Calculated properties

crystal & space group & system & method & remark & result & experiment \\
\hline
Ca8AuTa15O48 & P1 & - & r2SCANh & - & formation energy -3.06 eV atom⁻¹ & - \\
Ag2In2GeSe6 & #9 & - & r2SCAN+rVV10 & - & magnetic moment 0.00 μB/atom & - \\
quartz-type GaPO4 & - & - & HSE06 & - & calculated direct gap E_g^dir 6.77 eV; density 3.42 g/cm³; energy above the convex hull of competing phases 7 meV per atom & band gap = 7.1 eV, density = 3570 kg/m³ \\
ZrS3 & #11 & - & r2SCAN+rVV10 & - & formation energy -1.44 eV atom⁻¹ & formation enthalpy = -619.8 kJ/mol (powder, assessed value from Chemical Thermodynamics of Zirconium) \\
(1 1 0) Mg2RhAgSb2 surface & #122 & - & r2SCAN & on (110), next to Rh & dissociative chemisorption energy of H2 with fragments on neighbouring sites at the r²SCAN level -0.52 eV & - \\
K16Mo7O29 & #6 & - & HSE06 & - & calculated band gap E_g 3.02 eV & - \\
Ba3Pt7Au8 & P-62m & (21-31) surface & r2SCAN & - & γ_surf 1.21 J/m² & - \\
La3GdW6O24 & P1 & - & r2SCAN & the magnetic order is undecided & largest atom-resolved magnetic moment 6.86 μ_B; spontaneous magnetization 0.16 T; ferromagnetic stabilization energy relative to the lowest competing magnetic order 0.0 meV per magnetic atom & - \\
(10-10) Tl(OH)F2 surface & #160 & - & r2SCAN+rVV10 & - & γ_surf 0.12 J/m² & - \\
Y2Te3 & #166 & - & r2SCAN & - & shear modulus 12 GPa; tensile modulus 29 GPa & - \\
ZrFeGe2 & Pbam & (100) surface & r2SCAN & - & γ_surf 1.64 J/m² & - \\
behierite (TaBO4) & - & - & HSE06 & - & static dielectric constant κ 13.5 & - \\
Cs2MgGeTe2Se2 & P-421m & - & HSEsol & - & magnetic moment 0.00 μB/atom & - \\
Li4ZnTeO6 & #5 & - & HSE06 & - & V/N 9.3 Å³ per atom & - \\
LaAg2AlS4 & I222 & - & r2SCAN & - & formation energy -1.22 eV atom⁻¹ & - \\
MnGaO3 & #12 & - & r2SCAN & - & K_0 132 GPa & - \\